Compound & Symmetry & Functional & Result & observed \\
\hline
CCrLi$_2$O$_7$P & P2$_1$, monoclinic & r2SCAN+U shifted to the HSE06 gap & refractive index extrapolated to infinite wavelength 1.67; electronic contribution to the dielectric constant 2.78; real refractive index (589 nm) 1.69; static electronic birefringence 0.123; birefringence value (Δn) at λ = 589 nm 0.130; Abbe number (ν$_d$) 49 & - \\
Al$_6$CaNi & P4/mmm, tetragonal & DFT-r2SCAN & DOS at E$_F$ 0.32 per eV per atom & - \\
Ce$_6$Mg$_{23}$Sb & Fm$\bar{3}$m, cubic & DFT-r2SCAN & volume per atom 26.1 A^3/atom & volume = 26.08 Å³/atom (298 K, diffraction) \\
ZrIrPt2 & P4/mmm & DFT-r2SCAN & average Zr Bader charge 1.92 e; average Ir Bader charge -0.60 e; average Pt Bader charge -0.66 e & - \\
Au$_3$Y$_7$ & P6$_3$mc, hexagonal & DFT-r2SCAN & average Y Bader charge 1.17 e; average Au Bader charge -2.74 e & - \\
BaFeGe3 & I4mm & DFT-r2SCAN & ΔH$_f$ -0.22 eV per atom & - \\
BMn$_3$O$_5$ & Pbam, orthorhombic & r2SCAN+U shifted to the HSE06 gap & computed onset–gap separation (E$_{onset}$ − E$_{gap}$) 0.07 eV; lowest photon energy with direct absorption coefficient α$_{dir}$ ≥ 10 μm⁻¹ 1.98 eV; direct absorption coefficient at 589 nm 20 per μm; maximum theoretical PV efficiency for a 0.5-micrometer-thick absorber (direct absorption only) 24.5 % & - \\
GeP$_4$ & P2$_1$/c, monoclinic & DFT-r2SCAN & ratio of absorption cross-section to particle volume for a small sphere suspended in water at wavelengths of 400 to 700 nm 9.6 μm²/μm³; ratio of absorption cross-section to particle volume for a small sphere suspended in water at wavelengths of 700 to 1350 nm 3.6 μm²/μm³ & - \\
BaMnO$_8$V$_2$ & P$\bar{3}$, trigonal & r2SCAN+U & N$_v$ at 300 K 9.8e+20 cm^-3; energy separation to the next valence band of the same spin 0.01 eV; absolute energy difference between the majority- and minority-spin VBMs 0.02 eV & - \\
CrMnTiV & P4mm, tetragonal & DFT-r2SCAN & principal EFG component V$_{zz}$ at the Ti site -0.95 ×10²¹ V/m²; asymmetry parameter of the electric field gradient at Ti 0.00; magnitude of e²qQ/h at the Ti site 5.65 MHz; frequency of the uppermost Ti NQR line 1.21 MHz; principal EFG component V$_{zz}$ at the V site -0.11 ×10²¹ V/m²; asymmetry parameter of the electric field gradient at V 0.00 & - \\
DyCu2Ge2 & I4/mmm & DFT-r2SCAN & unscreened plasma frequency 4.78 eV; rms electron group velocity at E$_F$ 8.07 ×10⁵ m/s; resistivity–mean free path product (ρλ) 18.2 ×10⁻¹⁶ Ω m²; lowest Drude plasma frequency 4.44 eV; plasma frequency along the direction where it is highest 4.94 eV; product of resistivity and electron mean free path along the most favourable axis 17.7 ×10⁻¹⁶ Ω m² & - \\
quaternary Heusler AlCoFeTa & - & DFT-r2SCAN & unscreened free-carrier plasma energy ħω_p 3.77 eV; energy of the lowest-lying plasmon 20.73 eV; opaque-surface solar absorptance α$_{sol}$ 50 %; T$_{vis}$ of a 10 nm film 21 %; mean imaginary dielectric constant ε₂ due to interband transitions at wavelengths of 800 to 2500 nm 14 & - \\
PtSbTe & Pmn21 & r2SCAN+rVV10 & Re(ε) at 633 nm 10; ε$_2$ at 633 nm 17 & - \\
Ca3La & P4/nmm & DFT-r2SCAN & first-neighbor distance r(La–La) 3.71 Å; first-neighbor distance r(Ca–Ca) 3.87 Å & - \\
Cs$_2$Li$_2$NpSe$_4$ & C2/m, monoclinic & DFT-HSE06 & computed minimum direct energy gap 2.21 eV & - \\
IrMgO$_6$Pr$_2$ & P2$_1$/c, monoclinic & DFT-r2SCAN & B/G 2.58; longitudinal wave speed c$_L$ 5.64 km/s; transverse sound velocity 2.85 km/s; Debye velocity 3.19 km/s; θ$_{Debye}$ 412 K; κ$_L$,min 1.2 W/m·K & - \\
ZrAl2Si & I4/mmm & DFT-r2SCAN & DOS at E$_F$ 0.41 per eV per atom & - \\
Ba2AuIn2 & C2/m & DFT-r2SCAN & volume per atom 34.2 A^3/atom & - \\
Cu$_2$Se$_3$SiTeZn & Cm, monoclinic & r2SCAN shifted to the HSE06 gap & index of refraction along b at a wavelength of 589 nm 3.12; refractive index for 589 nm light polarised at an angle of 6° to the a-axis 3.20; refractive index at 589 nm nearly normal to the ab plane 3.36 & - \\
Rb3Ca2H4F3 & Immm & r2SCAN shifted to the HSE06 gap & refractive index extrapolated to infinite wavelength 1.57; electronic contribution to the dielectric constant 2.45; real refractive index (589 nm) 1.59; static electronic birefringence 0.012; birefringence value (Δn) at λ = 589 nm 0.015; Abbe number (ν$_d$) 30 & - \\
LiNaS$_4$Sn$_2$ & Fmm2, orthorhombic & DFT-r2SCAN & imaginary part of the interband dielectric function at 3 eV 3.1; imaginary part of the interband dielectric function at 5 eV 5.9 & - \\
Pt$_2$Rh$_4$V & C2/m, monoclinic & DFT-r2SCAN & distance between the nearest vanadium and rhodium atoms 2.64 Å; first-neighbor distance r(Rh–Rh) 2.65 Å; distance between the nearest rhodium and platinum atoms 2.67 Å & - \\
Ca3Cu2O4Br2 & I4/mmm & r2SCAN+U+rVV10 & principal EFG component V$_{zz}$ at the Cu site -5.76 ×10²¹ V/m²; asymmetry parameter of the electric field gradient at Cu 0.00; magnitude of e²qQ/h at the Cu site 30.7 MHz; frequency of the uppermost Cu NQR line 15.3 MHz; principal EFG component V$_{zz}$ at the O site 9.99 ×10²¹ V/m²; asymmetry parameter of the electric field gradient at O 0.31 & - \\
BaO$_7$U$_2$ & I4$_1$/amd, tetragonal & DFT-r2SCAN & 5p orbital population per Ba atom (occupied states) 5.9; normalized first moment of the occupied Ba 5p projected density of states about the VBM -10.49 eV; 6d orbital population per U atom (occupied states) 1.7; normalized first moment of the occupied U 6d projected density of states about the VBM -3.30 eV; 5f orbital population per U atom (occupied states) 2.6; normalized first moment of the occupied U 5f projected density of states about the VBM -1.71 eV & - \\
SrBiO(BO3) & P21/c & r2SCAN shifted to the HSE06 gap+SOC & refractive index extrapolated to infinite wavelength 1.98; electronic contribution to the dielectric constant 3.91; real refractive index (589 nm) 2.03; static electronic birefringence 0.088; birefringence value (Δn) at λ = 589 nm 0.101; Abbe number (ν$_d$) 24 & - \\
AgTa2F11 & Ibam & DFT-HSE06 & computed band gap 4.72 eV & - \\
PRhSc & P$\bar{6}$2m, hexagonal & DFT-r2SCAN & resistivity–mean free path product along the worst axis 26.4 ×10⁻¹⁶ Ω m² & - \\
IrMgPdSn & F$\bar{4}$3m, cubic & DFT-r2SCAN & wavelength at the reflectance minimum 440 nm; minimum reflectance of the dip 32 % & - \\
Al$_3$Cu$_2$HfPdZr$_2$ & Amm2, orthorhombic & DFT-r2SCAN & DOS at E$_F$ 0.41 per eV per atom & - \\
Sr3Mg7Ag4 & C2/m & DFT-r2SCAN & resistivity–mean free path product along the worst axis 25.6 ×10⁻¹⁶ Ω m² & - \\
AsBa$_2$BiGe & P2$_1$/m, monoclinic & DFT-HSE06 & computed band gap in the presence of spin-orbit coupling 0.00 eV & - \\
CoPt$_3$Sc$_2$Si$_4$ & P$\bar{4}$m2, tetragonal & DFT-r2SCAN & logarithmic volume derivative of the magnetic moment 12.0; B 156 GPa & - \\